Simulation summary

Compound & Symmetry & Case & Theory & Remark & Result & experimental value \\
\hline
ordered Hf0.5Ti0.5O2 & No. 12 & (100) surface, 10.0 Å thick film & PW91 & - & CBM depth below vacuum 4.1 eV & - \\
Mo3SeS2Te3 & - & sheet & DFT-LDA & doubtful & CBM depth below vacuum 3.5 eV & - \\
SnK2O3 & No. 62 & - & r2SCAN meta-GGA & - & CBM effective mass 0.44 mₑ & - \\
ordered WS0.25Se1.75 & No. 156 & point defect Bi(Se) (site 2 of 7), substituted fraction x = 1/21 & DFT (PBE) & doubtful: the moment doesn't fit the electron count, so bands are partly filled on this k-mesh & M_tot per cell 0.625 μB; largest atomic spin magnetic moment 0.187 μB & - \\
Al3Ni & No. 166 & (11-20) surface, 4.3 Å thick film & r2SCAN+rVV10 & doubtful: it includes the strain energy of another functional's geometry & specific surface energy 1.6 J/m² & - \\
Na3In & Fm-3m & - & DFT-LDA & - & DOS near EF (about ±0.4 eV) 0.532 states/eV per atom; mixing enthalpy (reference states: Na and In, both in space group Im-3m) -70.75 meV/atom; arithmetic mean of the Voigt and Reuss shear moduli 6.46 GPa; E_VRH 17.18 GPa; Poisson's ratio (Voigt–Reuss–Hill average) 0.329 & - \\
ordered Cd0.6Zn0.4O & No. 166 & point defect Cd(Zn)^0, 30-atom supercell, elemental reference states & r2SCAN meta-GGA & doubtful: it includes the strain energy of another functional's geometry & formation enthalpy 0.6 eV & - \\
MgZnO2 & Pmn21 & (100) surface, 5.0 Å film & PBE+D3(BJ) & - & CBM depth below vacuum 3.2 eV & - \\
Cd3Nb & No. 221 & (111) surface, 9.8 Å thick film & r2SCAN meta-GGA & - & calculated bandgap 0.0 eV & - \\
Mg4CdSe5 & Cm & neutral Cd-on-Mg antisite (site 3 of 4), 30-atom cell, from the pure elements & PBE+D3(BJ) & doubtful: it includes the strain energy of another functional's geometry & formation enthalpy 1.4 eV & - \\
Bi2Te3 & No. 166 & ultrathin sheet, 2 ML & HSEsol & - & calculated bandgap 0.8 eV & Bi2Te3 (rhombohedral tetradymite, R-3m): band gap 0.14 eV (film, 10 layers, 300 K, ARPES) \\
Ag & - & - & PBE+D3 & doubtful: the k-mesh, or the interpolation on it, may be too coarse & DOS near EF (about ±0.4 eV) 0.314 states/eV per atom & - \\